Simulation summary

With Tersoff (force field), we obtain for lonsdaleite germanium (+2.4% uniaxial deformation along [112̄0]) (remark: without LO-TO splitting) a highest optical phonon frequency at Γ of 328 cm⁻¹. When unstrained Ge (4-layer polytype, P63/mmc) is measured, the highest zone-centre phonon is 299 cm⁻¹ (powder, Raman).
With PET-OMAD-S (machine-learned potential), we obtain for ordered InAs₀.₅P₀.₅ (P4̄m2) (under biaxial strain of +1.2% in the (001) plane) (remark: without LO-TO splitting) a highest optical phonon frequency at Γ of 293 cm⁻¹.
With MACE-MPA-0 (machine-learned potential), we obtain for Ge3Si3N8 (R3) (remark: without LO-TO splitting) a highest optical phonon frequency at Γ of 877 cm⁻¹.
Calculations on Hf₆TaSi₇ (C2/m) with PET-OMat-S (machine-learned potential) (remark: without LO-TO splitting) yield a highest optical phonon frequency at Γ of 354 cm⁻¹.
With MACE-MPA-0+D3(BJ) (machine-learned potential), we obtain for Li2TaNbO6 (P4/mmm) (remark: without LO-TO splitting) a highest optical phonon frequency at Γ of 914 cm⁻¹.
With PBE, we obtain for a 2D slab of ordered SnS₀.₅Te₀.₅ (both in-plane lattice constants changed by +2%) (remark: without LO-TO splitting) a highest optical phonon frequency at Γ of 276 cm⁻¹.
Calculations on Sb₂STe₂ (R3m) (at 6 gigapascals) with PET-OMat-S+D3(BJ) (machine-learned potential) (remark: without LO-TO splitting) yield a highest optical phonon frequency at Γ of 208 cm⁻¹.
With PBEsol, we obtain for Sn2Si7C (P1) (remark: doubtful: it relaxed to a cell whose proportions differ from the given one's by over 8%; without LO-TO splitting) a highest optical phonon frequency at Γ of 712 cm⁻¹.
Calculations on WNb2 (P-3m1) (-0.5% biaxial strain in the (0001) plane) with PBE (remark: without LO-TO splitting) yield a highest optical phonon frequency at Γ of 213 cm⁻¹.
Calculations on ordered Ge₀.₄Si₀.₆ (R3̄m) with PET-OMat-S (machine-learned potential) (remark: without LO-TO splitting) yield a highest optical phonon frequency at Γ of 479 cm⁻¹.
Calculations on a 2D slab of SnSb₂Te₄ with PET-OMat-S (machine-learned potential) (remark: without LO-TO splitting) yield a highest optical phonon frequency at Γ of 160 cm⁻¹.
With PBE, we obtain for wolframite InTaO4 (P2/c) (remark: without LO-TO splitting) a highest optical phonon frequency at Γ of 779 cm⁻¹. In experiments on it, the highest zone-centre phonon is 829 cm⁻¹ (powder, Raman scattering).